Computed values

Crystal & Symmetry & System & Method & Remark & Result & observed \\
\hline
Cr$_2$WMoN$_4$ & P3m1, no. 156 & (0001) plane strained biaxially by -3.6%, remaining dimensions unchanged & GGA-PBEsol & doubtful & nearest-neighbor distance averaged over all atoms 2.021 Å; minimum distance from Mo to its nearest neighbors 2.116 Å; longest center-to-vertex distance in the Mo coordination polyhedron 2.160 Å & - \\
ZrW$_4$Ti$_3$Si$_8$ & Pm, no. 6 & +1.5% [100] uniaxial strain, lateral dimensions fixed & MACE-MPA-0 (machine-learned potential) & doubtful: it relaxed to a cell whose proportions differ from the given one's by over 8% & E(ε) − E(0) 2.364 meV atom⁻¹; uniaxial stress σ (positive in tension) 3.304 GPa & - \\
Ho5NiPb3 & P63/mcm & - & GGA-PBE & 4f levels left out & calculated E$_g$ sampled on the k-grid (possibly larger than the full-zone gap, set to 0 when less than 0.1 eV) 0.00 eV & - \\
cubic PbTiO3 & Pm-3m & - & GGA-PBE & - & isotropic Poisson ratio (VRH) 0.277; longitudinal wave speed c$_L$ in a polycrystal 6.056 km s⁻¹; polycrystalline transverse sound velocity 3.362 km s⁻¹; Debye temperature Θ$_D$ from the average sound velocity 480.4 K & PbTiO3 (perovskite, P4mm): Poisson's ratio = 0.2 (ceramic, approximate); PbTiO3 (P4mm): Debye temperature = 337 K (polycrystal, calorimetric, specific heat) \\